Simulation summary

formula & symmetry & case & theory & remark & result & observed \\
\hline
Rb₂ThSnS₄ & P2/m & - & HISS+SOC & doubtful & harmonic mean of the directional hole effective masses 0.510 mₑ & - \\
ordered Sc₀.₅In₀.₅N & R-3m & (0001)-plane biaxial strain: +0.75% & HSE06 & - & calculated Eg^dir 2.633 eV & - \\
chalcopyrite CdGeP2 & I-42d & -3% biaxial strain in the (110) plane & HISS & - & atomic volume 21.3 A^3/atom & unstrained CdGeP2 (I-42d): volume = 22.15 Å³/atom (diffraction) \\
CaSnSe2 & P4/mmm & - & LDA & - & lowest Γ-point phonon frequency excluding acoustic modes (imaginary reported as negative) 55.37 cm-1 & - \\
MgAg2SiSe4 & I-42m & -1.5% uniaxial strain along [001] & HSE06 & - & calculated Eg^dir 1.833 eV; strain-induced change in total energy 0.588 meV per atom; uniaxial stress (+ tensile, − compressive) -0.488 GPa & - \\
TiMoPd & P4/nmm & - & r2SCAN & - & calculated density 8.957 g/cm3; mean nearest-neighbor separation 2.634 Å; cell length a 3.161 Å; unit-cell edge length c 9.285 Å; ⟨d⟩ from the Ti site to its 14 NNs 2.894 Å & - \\
RbBiSTe & R3m & - & r2SCAN & - & lowest Γ-point phonon frequency excluding acoustic modes (imaginary reported as negative) 47.27 cm-1; average lattice thermal conductivity at 300 K 1.057 W/m·K; κL perpendicular to c at 300 K 1.180 W/m·K; lattice thermal conductivity parallel to c (300 K) 0.811 W/m·K; mean κ_lat of the monoisotopic crystal at T = 300 K 1.059 W/m·K & - \\
ordered Mg₀.₂₅Cd₀.₇₅Se₀.₂₅S₀.₇₅ & Amm2 & - & PBEsol & - & atomic volume 25.1 A^3/atom & - \\
Ag₃Sc₂Au₂Zn & P-4m2 & - & r2SCAN & - & calculated density 10.22 g/cm3; mean nearest-neighbor separation 2.873 Å; cell length a 4.251 Å; unit-cell edge length c 7.843 Å; ⟨d⟩ from the Ag site to its 14 NNs 3.076 Å & - \\
hexagonal close-packed barium metal & - & - & PET-OMAD-S (machine-learned potential) & - & elastic stiffness constant C44 4.79 GPa; ν_VRH 0.230; polycrystalline P-wave velocity 1.783 km s⁻¹; polycrystalline shear wave velocity 1.056 km s⁻¹; elastic Debye temperature θD 89.76 K & Ba (Im-3m): longitudinal speed of sound = 2080 m/s (295 K), Debye temperature = 110 K (compiled low-temperature limit); Ba (W type (bcc), Im-3m): transverse speed of sound = 1160 m/s, or 1.16 km/s; Ba (bcc, Im-3m): Poisson's ratio = 0.28 \\
TiAgCo₄ & F-43m & - & rev-vdW-DF2 & doubtful & mean density of states in a window of roughly ±0.2 eV centred on EF 1.382 states/eV per atom; DOS spin polarization near EF -69.77 %; largest local magnetic moment (spin contribution) 1.338 Bohr magnetons & - \\
Si4C3Ge & Pmm2 & at 6 GPa & r2SCAN & without LO-TO splitting & highest Γ-point phonon frequency 834 cm-1 & - \\